DFT results

Formula, Symmetry, System, Functional, Remark, Result, expt.
Sc7Ni2Te2, "Imm2, no. 44", -, DFT-r2SCAN, -, volume 21.5 Å³ per atom, -
Al2SnO5, "Pnnm, no. 58", -, DFT-r2SCAN, -, formation energy -2.54 eV per atom, -
InAl4Sb5, "I-4, no. 82", -, DFT-HSE06, -, theoretical band gap 1.74 eV, -
AlSiCN (10-10), "P3m1, no. 156", -, DFT-r2SCAN, may be polar, surface energy 2.79 J/m², -
PdIn2 (111), "Fm-3m, no. 225", -, DFT-r2SCAN, -, work function 4.16 eV, -
HfNb5C6, "C2/m, no. 12", -, derived from r2SCAN and from the RPA on formation and cohesion (on r2SCAN's orbitals), -, disagreement between the RPA's formation energy and the functional's 0.022 eV per atom, -
Ti2Be3Ga, "R-3m, no. 166", -, DFT-r2SCAN, -, net magnetic moment 0.00 μB per atom, -
NdIr3Ga2, P6/mmm, -, DFT-r2SCAN, -, shear modulus 94.1 GPa; Young's modulus 242 GPa, -
Mg3Ag7Hg2, "C2/m, no. 12", -, DFT-r2SCAN, -, volume 18.2 Å³ per atom, -
ScFe3Co8Ga4, "R-3m, no. 166", -, DFT-r2SCAN, -, theoretical band gap 0.00 eV, -
GdPdZn, "P-62m, no. 189", -, DFT-r2SCAN, the magnetic order is undecided, net magnetic moment 0.00 μB per atom, -
In8BiP7, "F-43m, no. 216", -, r2SCAN+rVV10, -, density 5.20 g/cm³; energy above competing phases 47 meV/atom; cohesive energy 3.30 eV/atom, -
Rb2S5, P212121, -, DFT-r2SCAN, -, volume 29.3 Å³ per atom, volume = 28.90 Å³/atom (diffraction)
Pt3Te2, "R32, no. 155", -, r2SCAN+DMFT at 600 K with a fixed double counting, -, "magnetic ions' share of the states at the poorer edge of the gap by DMFT, taken as 0 if there is no gap or a wide band sets it 0.00 %", -
Ti4Sn, Imma, (121) surface, DFT-r2SCAN, -, surface energy 1.75 J/m², -
Ca2CdP2, "Cmc2_1, no. 36", -, DFT-r2SCAN, -, energy given off on taking up O2 8.57 eV per molecule; mass that the first step takes up as O2 3.1 %, -
cubic Li3Bi, -, -, HSEsol, -, volume 18.2 Å³ per atom, -
Bi2O2(SO3), "P1, no. 1", -, DFT-r2SCAN, -, volume 14.5 Å³ per atom, -
Cs2LiTlF6 (111), "Fm-3m, no. 225", -, DFT-r2SCAN, -, ionization potential 7.03 eV, -
Al6C3N2, "R-3m, no. 166", -, DFT-HSE06, -, theoretical band gap 0.40 eV, -
ScGeSe3, "R-3, no. 148", -, "a calculation of effective masses (r2SCAN on HSE06+D3's structure, without spin-orbit coupling)", -, "electron mass in the lightest direction 0.64 mₑ; density-of-states mass of the electrons 4.16 mₑ; electrons' distance to the next band at their edge 0.85 eV; electrons' least distance to the next band, among the states near their edge 0.78 eV; distance from the electrons' edge to the other spin's 0.00 eV; mean hole mass 1.14 mₑ", -
3R-YCuO2, -, -, DFT-r2SCAN, -, volume 15.3 Å³ per atom, -
Al2BiSb (110), "I-42d, no. 122", -, r2SCAN+rVV10, -, surface energy 0.67 J/m², -
Mg2In2Te5, "P-3m1, no. 164", -, r2SCAN+rVV10, -, theoretical least direct gap 0.87 eV, -